First-principles data

| Formula | Space group | Theory | Enthalpy of formation [eV per atom] | experiment |
|---|---|---|---|---|
| NiAs-type manganese monoarsenide | - | DFT-LDA | -0.15 | formation enthalpy -56.91 kJ/mol, or -0.2949 eV/atom (powder) |
| heazlewoodite (trinickel disulphide) | - | DFT (PBE) | -0.37 | formation enthalpy -216 kJ/mol (298 K) |
| Heusler Co2TiSn | Fm-3m | BEEF-vdW, with its ensemble's spread | -0.35 | formation enthalpy -154 kJ/mol, or -0.398 eV/atom (powder, 298 K, high-temperature direct synthesis calorimetry) |
| europium diselenide (EuSe<sub>2</sub>) | I4/mcm | RPBE | -1.26 | - |